Calculated properties

We ran PBEsol+SOC on TaIrCoNi (I-4m2) and found that its average DOS within approximately ±0.2 eV of the Fermi level is 1.151 states/eV per atom, its maximum spin magnetic moment on a single atom is 0.794 μB and its largest orbital moment magnitude on any atom is 0.085 μB.

We ran HSEsol on rhombohedral KHS (potassium sulfhydrate) (R3m) and found that its theoretical bandgap is 4.23 eV.

When orthorhombic Ge2CN4 (Aea2) is calculated with r2SCAN, the wavenumber of the lowest-lying optical phonon at the Brillouin zone centre (negative if imaginary) is 66.88 cm-1, the ⟨ε∞⟩ is 3.670 and the zero-frequency electronic refractive index (directional average) is 1.916.

We ran PBEsol+DMFT on Cu2NiSiSe2Te2 (C2) and found that its maximum PM-phase persistent d-shell moment is 0.535 μB, its maximum short-time (τ = 0) d-shell moment is 1.037 μB and its quasiparticle mass enhancement factor m*/mb is 1.676.

We ran PBEsol on orthorhombic BaSrMg (Imma) and found that its isotropic aggregate VP is 2.677 km/s, its transverse elastic wave velocity in the polycrystal is 1.444 km/s and its elastic Debye temperature θD is 135.7 K.

When trigonal SrGeSO6 (P312) is calculated with r2SCAN, the ΔHf is -1.82 eV/atom.

We ran HSE06 on tetragonal AgGa2AsTe2 (I-4m2) (remark: without LO-TO splitting) and found that its ω_max(Γ) is 252 cm-1.

We ran HSE06 on orthorhombic RuCuAl2 (Cmmm) (remark: doubtful: it includes the strain energy of another functional's geometry) and found that its ΔHf is -0.63 eV/atom.

We ran LDA on KC (Immm) and found that its theoretical smallest valence-to-conduction band gap at the same k-point is 3.111 eV.

When Al5PAs3Sb (Imm2) is calculated with vdW-DF (remark: doubtful: it includes the strain energy of another functional's geometry), the ΔHf is -0.55 eV/atom.

When monoclinic Ca2PbCl6 (C2/m) (lattice fixed to that of Ca2PbBr6) is calculated with MS1, the theoretical bandgap is 4.27 eV.

When cubic MgY3C (Pm-3m) is calculated with LDA, the ΔHf is -0.23 eV/atom.

We ran HISS on cubic NbRu2Zn (Fm-3m) (P = 10 GPa) and found that its V/N is 13.8 Å3/atom.

We ran r2SCAN+SOC on tetragonal HfNb2N (P4/nmm) ((001)-plane biaxial strain: +1%) and found that its theoretical bandgap is 0.00 eV.

When cubic YCo4Ga (F-43m) is calculated with LDA (remark: doubtful), the ΔHf is -0.23 eV/atom.

We ran optB86b-vdW on tetragonal Mg3Ti4Al (P4/mmm) and found that its V/N is 17.8 Å3/atom.

We ran rev-vdW-DF2 on rhombohedral Ta2RuAl3 (R-3m) and found that its V/N is 15.4 Å3/atom.

When Li2Al2Se3Te (C2) is calculated with AM05, the V/N is 24.9 Å3/atom.

When Cs2Na3H5 (C2/m) is calculated with HSE06, the theoretical bandgap is 3.90 eV.

When rhombohedral Mg3NbSbO8 (R3m) is calculated with r2SCAN, the ΔHf is -2.51 eV/atom.

We ran HSE06+D3(BJ) on rhombohedral Sb2Te3 (R-3m) (+1.2% shear strain between [11-20] and [0001]) and found that its theoretical bandgap is 0.17 eV. Measurements on unstrained Sb2Te3 (rhombohedral, R-3m) find a band gap of 0.3 eV.

We ran r2SCAN on CoIrNi2Cu8 (I4/mmm) and found that its average DOS within approximately ±0.4 eV of the Fermi level is 0.655 states/eV per atom, its maximum zone-centre vibrational frequency of the computational cell is 272.7 cm-1, its maximum spin magnetic moment on a single atom is 2.121 μB and its IrNiCu4–CoNiCu4 mixing energy (P4/mmm endmembers as reference) is -26.16 meV/atom.

We ran HSE06+D3 on hexagonal BI3 (triiodoborane) (P6_3/m) (P = 8 GPa) and found that its lattice parameter a is 6.335 Å, its c-axis length is 6.231 Å, its ρ is 6.004 g/cc, its average nearest-neighbor distance is 2.080 Å, its shortest center-to-vertex distance in the B coordination polyhedron is 2.080 Å and its longest B–X distance (X = first-shell neighbor) is 2.080 Å. Experiment gives BI3 (P63/m) at ambient pressure a = 6.991, c = 7.364 Å (diffraction) and a density of 3.96 g/cm³ (298 K).

When rhombohedral Ir3Pt (R-3m) is calculated with HSE06, the theoretical bandgap is 0.00 eV.

We ran MACE-MPA-0 (machine-learned potential) on trigonal InGeO3 (P-31m) and found that its V/N is 15.2 Å3/atom.

We ran MS-PBEl on orthorhombic InSbO4 (indium antimonate) (Cmcm) and found that its ΔHf is -1.24 eV/atom.

When tetragonal Rb3KPo2 (P-4m2) is calculated with r2SCAN+D3(BJ)-ATM (remark: doubtful), the directionally averaged hole effective mass (harmonic mean) is 2.315 m_e.

When monoclinic K2ThIBr5 (Cm) is calculated with PET-OMat-S+D3(BJ) (machine-learned potential), the maximum zone-centre vibrational frequency of the computational cell is 176.3 cm-1 and the K2ThI6–K2ThBr6 mixing energy (P-31m endmembers as reference) is 0.239 meV/atom.

When trigonal MgYPt2Si2 (P-3m1) is calculated with r2SCAN, the ρλ along the c-axis is 23.39 10⁻¹⁶ Ω m².

We ran HISS on monoclinic K2NiF2Br2 (C2/m) (remark: doubtful) and found that its directionally averaged hole effective mass (harmonic mean) is 1.108 m_e.

We ran PBEsol on tetragonal RuIr2CuAl4 (P4mm) (remark: without LO-TO splitting) and found that its ω_max(Γ) is 426 cm-1.

We ran PBEsol on tetragonal DyIrSi3 (I4mm) (under uniaxial strain of -1% in the [100] direction) and found that its total magnetic moment per atom is 0.92 μB/atom.